How well do first-principles methods describe K2PdP2 (Cmcm)?

Volume
- calculated, r2SCAN: 26.38 Å³/atom
- calculated, HSE06: 26.78 Å³/atom
- calculated, PBE: 27.21 Å³/atom
- calculated, r2SCAN+rVV10: 25.7 Å³/atom
- calculated, HSEsol: 25.76 Å³/atom
- lab: 26.05 Å³/atom (diffraction)

Density
- calculated, r2SCAN: 3.1 g/cm³
- calculated, PBE: 3.01 g/cm³
- calculated, HSE06: 3.06 g/cm³
- calculated, HSEsol: 3.18 g/cm³
- calculated, r2SCAN+rVV10: 3.19 g/cm³
- lab: 3.142 g/cm³ (K2PdAs2 type, X-ray)